crystal  space group  system  theory  remark  result  observed
In3La  Pm-3m  -  GGA-PBE  -  density of states within about 0.4 eV of the Fermi level 0.458 states/eV per atom  -
TiBi2PbO6  R3  neutral Vac_Bi center (site 1 of 2), 30-atom cell  GGA-PBEsol  -  mean outward shift of the defect site's first shell of neighbours 0.303 Å; largest shift of a host atom 0.890 Å  -
calcium lanthanum sulphide (CaLa2S4)  I-42d  Na_Ca center, 1 in 4  SCAN  doubtful: it includes the strain energy of another functional's geometry  substitution energy 3.42 eV  -
ordered Cs0.25K0.75Br  Im-3m  -  GGA-PBE  -  longitudinal speed of sound in a polycrystal 2.707 km/s; transverse speed of sound in a polycrystal 1.475 km/s; elastic Debye temperature 148.6 K  -
ZnPtCa2  Amm2  (010) slab, 8.4 Å film  GGA-PBEsol  -  calculated band gap 0.00 eV  -
AuCo3  Pm-3m  (111) slab, 6.3 Å film  GGA-PBE  doubtful: it includes the strain energy of another functional's geometry  surface energy 1.79 J/m²  -
L11 CuPt  R-3m  -  GGA-PBEsol  -  density of states within about 0.2 eV of the Fermi level 0.425 states/eV per atom; mean Fermi velocity 7.442 10⁵ m/s  -
hexagonal diamond elemental silicon  -  (10-10) slab, 16.6 Å film, hydrogen-capped  revTPSS  -  electron affinity 3.96 eV  -
δ-GaSe  P63mc  sheet, 2 layers  HSE06@PBE  -  ionization potential 5.85 eV  GaSe (phase not stated): ionisation energy = 5.4 eV
yttrium monoaluminate (YAlO3)  R3  -  GGA-PBE  -  calculated widest gap near the Fermi level 4.223 eV; calculated gap between filled and empty levels 4.223 eV  -
nickel monoaluminide (NiAl)  -  (110)-oriented film, about 8 Å thick, with Pt for the outermost Al  GGA-PBE  -  density of states within about 0.2 eV of the Fermi level 0.786 states/eV per atom  -
rutile HfO2  P42/mnm  (001) surface, 4.9 Å film  HSE06@PBE  -  calculated band gap 4.12 eV  bulk HfO2 (phase not stated): band gap = 5.55 eV
Zr2S2SeTe  Pm  -  PBE+D3(BJ)  -  energy of formation -1.39 eV per atom  -
ordered AlP0.5As0.5  P3m1  -  HSE06@PBE  -  calculated smallest direct gap 2.697 eV  -
ordered Ge0.75Si0.25O2  C2  Al_Ge center (site 2 of 2), 1 in 6  DFT-LDA  -  net spin moment of the cell 1 μB; largest spin moment on one atom 0.211 μB  -
Ag3PS4  Pmn21  -  GGA-PBEsol  -  volume 20.6 Å³ per atom  volume = 21.32 Å³/atom (diffraction)
Al5GaP3As3  P3m1  neutral As_P center (site 3 of 3), 48-atom cell  HSE06@PBE  -  calculated widest gap near the Fermi level 1.984 eV; calculated gap between filled and empty levels 1.984 eV  -
GaInTe5  I-4  -  HSE  -  calculated band gap 1.38 eV  -
SnGeSi2O8  C2/m  -  GGA-PBE  -  calculated widest gap near the Fermi level 2.599 eV; calculated gap between filled and empty levels 2.599 eV  -
Cs6OCl4  R-3c  S_Cl center (8-fold site), 1 in 16  GGA-PBEsol  -  substitution energy 2.79 eV  -
V2Ta3C5  Immm  (001) slab, 15.3 Å film  GGA-PBEsol  -  density of states within about 0.2 eV of the Fermi level 0.534 states/eV per atom  -
Bi3Sb3Se4Te5  Cm  free-standing 2D crystal, 1 layer  MACE-MPA-0+D3(BJ) (machine-learned potential)  -  cleavage energy 0.42 J/m²  -
antimony sesquioxide (Sb2O3)  Pccn  -  HSE  -  calculated smallest direct gap 2.934 eV  band gap = 3.32 eV (powder, UV-Vis diffuse reflectance)
ScCsBrCl2  P4/mmm  -  PET-MAD-S 1.6 (machine-learned potential)  -  energy of formation -2.14 eV per atom  -
Cd2SSe  R3m  (11-20) surface, 4.2 Å film  GGA-PBE  doubtful: it includes the strain energy of another functional's geometry  surface energy 0.32 J/m²  -
AlGaSc2O6  Cm  neutral Vac_O center (next to 2 Al and 1 Sc), 30-atom cell  GGA-PBEsol  -  calculated widest gap near the Fermi level 1.888 eV; calculated gap between filled and empty levels 0.958 eV  -
MnPtNi6  Fm-3m  Fe substituting for Mn, 1 in 4  GGA-PBEsol  -  density of states within about 0.4 eV of the Fermi level 1.183 states/eV per atom; spin polarisation near the Fermi level -35.44 %; net spin moment of the cell 29.05 μB; largest spin moment on one atom 3.465 μB  -
zirconium(IV) oxide (ZrO2)  Pnma  -  r²SCAN  -  calculated band gap 4.87 eV  ZrO2 (phase not stated): band gap = 5.7 eV (approximate)
Hf2CN  Pmmn  (010) slab, 4.6 Å film  GGA-PBEsol  -  density of states within about 0.2 eV of the Fermi level 0.344 states/eV per atom  -
GeSiO4  Cmmm  (100) surface, 9.2 Å film  r2SCAN+D3(BJ)-ATM  -  ionization potential 8.16 eV  -
tolbachite (copper dichloride)  -  -  PBE+D3(BJ)  -  mean spacing of the layers 5.701 Å  -
VTiSi4  F222  (110) slab, 4.0 Å film  GGA-PBEsol  -  surface energy 2.11 J/m²  -